Computed values

Within DFT (PBEsol), tetragonal Ce2CuS4 in I4/mmm, tetragonal is found to have a volume of 20.1 Å³ per atom.

SrCaHf2O6 in P4/mmm was studied in SevenNet-l3i5+D3(BJ) (machine-learned potential), where its lowest zone-center optical phonon frequency (negative if imaginary) equals -188.1 cm^-1.

Within PBE+D3(BJ), rhombohedral In2PI in R3m, rhombohedral (pressurized to 2 GPa) is found to have a relative volume change of -7.497 %.

In experiments on GdB6 (Pm-3m) at ambient pressure, the volume is 9.93 Å³/atom (diffraction). cubic GdB6 in Pm-3m, cubic (pressurized to 2.5 GPa) was studied in MACE-MPA-0 (machine-learned potential), where its volume equals 9.8 Å³ per atom.

hexagonal In2GaAlO6 in P-6m2, hexagonal was studied in DFT-LDA, where its lowest zone-center optical phonon frequency (negative if imaginary) equals 90.90 cm^-1.

Within DFT-LDA, a two-dimensional (2D) nanosheet of BiSbTe3 (+3.2% in-plane biaxial strain) is found to have an E_vac − E_VBM of 5.50 eV.

Within DFT-LDA, hexagonal PbZnBiCl in P-6m2, hexagonal (+2% (0001) biaxial strain) is found to have a theoretical energy band gap of 0.00 eV.

Within DFT (PBEsol), orthorhombic Hf2TaNbC4 in Cmmm, orthorhombic is found to have a DOS near E_F (about ±0.4 eV) of 0.287 states/eV per atom.